Calculated properties

crystal  symmetry  system  experiment  functional  remark  result
PtSeTe  C2/m  -  -  DFT-LDA  -  density of states within about 0.2 eV of the Fermi level 0.393 states/eV per atom
Sn3GeSi2  I-4m2  -  -  HSE06 hybrid DFT  -  volume 27.6 Å³/atom
monoclinic elemental sulfur (S)  P21/c, No. 14  -  S (Fddd): band gap = 2.6 eV (300 K)  GW (G0W0 from PBEsol)  -  calculated band gap 3.48 eV
tetragonal RhLa3S2  I4/mmm, No. 139  -  -  PET-OMat-S (machine-learned potential)  -  bulk modulus 73 GPa
monoclinic GaInAg4B2S8  C2, No. 5  -  -  HSE06 hybrid DFT  -  formation energy -0.45 eV/atom
rhombohedral Li4CdAs2  R-3m, No. 166  -  -  DFT (PBEsol)  -  density 4.125 g/cm³; mean distance to the nearest neighbour 2.613 Å; lattice constant a 4.357 Å; lattice constant c 21.30 Å; mean distance from the Li site to its 14 nearest neighbours 3.061 Å
BaCo2As2  I4/mmm  -  -  LDA (VWN)  -  density of states within about 0.2 eV of the Fermi level 0.982 states/eV per atom
orthorhombic CoRu2Nb  Pmm2, No. 25  -  -  DFT (PBEsol)  -  lowest optical phonon at the zone centre (negative if imaginary) 132.7 cm⁻¹
WNi4Ag3  I4/mmm  -  -  r2SCAN+rVV10  -  formation energy 0.31 eV/atom
C9H11NO3  P1  -  -  DD-r2SCANH  -  calculated band gap 6.35 eV
monoclinic Sn2Cu3Pd4  C2/m, No. 12  +2% isotropic strain within the (100) plane  -  r2SCAN+D3(BJ)-ATM  doubtful  energy relative to the unstrained cell 9.246 meV/atom
rhombohedral Pb5SSeTe3  R3m, No. 160  -  -  DFT (PBEsol)  -  volume 39.7 Å³/atom
NiCu9  Cm  -1% uniaxial strain along [001]  -  r2SCAN meta-GGA  -  longest distance from Cu to its first shell of neighbours 2.575 Å; mean transverse strain 0.389 %
tetragonal SnAg2MgSe4  I-42m, No. 121  -  -  PET-OMat-S (machine-learned potential)  -  volume 28.2 Å³/atom
monoclinic CdLi2SiS2Se2  Cc, No. 9  -1.5% isotropic strain within the (001) plane  -  HSE12  -  calculated band gap 3.46 eV
Fe5Cd  Cmmm  -  -  vdW-DF-cx  -  magnetic moment 2.00 μB/atom
tetragonal nickel tantalate (NiTa2O6)  P-421m, No. 113  -  -  DFT (PBEsol)  -  formation energy -2.42 eV/atom
HfSe2  R-3m  -  HfSe2 (CdI2-type layered hexagonal, P-3m1): band gap = 1.22 eV (single crystal, 300 K, optical absorption)  vdW-DF-cx  -  calculated band gap 0.25 eV
trigonal VMnInF6  P-31c, No. 163  -  -  HSE06 hybrid DFT  -  largest spin moment on one atom 4.645 μB
MoS2  R-3m  -  MoS2 (P63/mmc): formation enthalpy = -276.01 kJ/mol (298 K)  rVV10  -  formation energy -0.71 eV/atom
orthorhombic AgCo7  Fmm2, No. 42  -  -  DFT (PBEsol)  -  longest distance from Ag to its first shell of neighbours 2.567 Å
ZrAl6  Fm-3m  -  -  DFT (PBEsol)  doubtful  density of states within about 0.2 eV of the Fermi level 0.472 states/eV per atom
Sb4SSeTe4  -  sheet, -1% uniaxial strain along a shortest lattice vector  -  revTPSS  doubtful  electron affinity 4.11 eV
Mn3In2Si  Cmmm  -  -  r2SCAN meta-GGA  -  density of states within about 0.2 eV of the Fermi level 0.377 states/eV per atom; spin polarisation near the Fermi level -35.18 %; Poisson's ratio (Hill average) 0.292; longitudinal speed of sound in a polycrystal 4.275 km/s; transverse speed of sound in a polycrystal 2.318 km/s; elastic Debye temperature 305.7 K